Simulation summary

* rhombohedral elemental antimony: DFT (PBE) volume 31.8 Å³/atom; vs measured: volume = 30.20 Å³/atom (diffraction)
* monoclinic Hf$_2$Nb$_2$CN$_3$ (Pm): DFT (r2SCAN) density of states within about 0.2 eV of the Fermi level 0.251 states/eV per atom
* Mo$_2$SSe$_3$, two-dimensional crystal, in-plane strain: +2.25%, biaxial: HSE06@PBE (remark: doubtful) ionization energy 5.50 eV
* Ge5Si7 (Cm): DFT (PBEsol) volume 21.2 Å³/atom
* ZrO2 (I41/amd), on the lattice of TiO2: SevenNet-0 (machine-learned potential) lowest optical phonon at the zone centre (negative if imaginary) -199.7 cm⁻¹
* hcp platinum: optB88-vdW density of states within about 0.2 eV of the Fermi level 1.978 states/eV per atom, mean Fermi velocity 3.602 10⁵ m/s
* monoclinic RbCoMnF$_6$ (C2/m): DFT (r2SCAN) net magnetic moment 0.33 μB/atom
* monoclinic VTi$_2$ZrN$_4$ (P2/m), (010)-plane biaxial strain: -2%: DFT (PBEsol) density of states within about 0.2 eV of the Fermi level 0.462 states/eV per atom, spin polarisation near the Fermi level 1.28 %, largest spin moment on one atom 0.370 μB, energy relative to the unstrained cell 14.59 meV/atom, mean in-plane stress, positive in tension -11.98 GPa
* rhombohedral FeIr$_3$Sn$_4$ (R3), (0001)-plane biaxial strain: +0.8%: RPBE (remark: not the ground state; doubtful: it includes the strain energy of another functional's geometry) energy relative to the unstrained cell -3.723 meV/atom
* monoclinic iron thiophosphate (C2/m): rVV10 largest spin moment on one atom 3.296 μB; vs measured: ordered moment = 4.52 μB (monoclinic layered, single crystal, for Fe, 2 K, single-crystal neutron diffraction)
* orthorhombic manganous sulfide (Cmc2$_1$), +1.5% strain along [100], no Poisson relaxation: DFT (LDA) hole mass (harmonic mean over directions) 1.191 m_e, largest spin moment on one atom 3.748 μB; vs measured: unstrained MnS (α, Fm-3m): ordered moment = 5 μB (for Mn, 4.2 K)
* orthorhombic BaSrZr$_2$O$_6$ (Imm2), at 20 GPa: DFT (r2SCAN) (remark: doubtful) lattice constant b 7.976 Å, lattice constant c 5.746 Å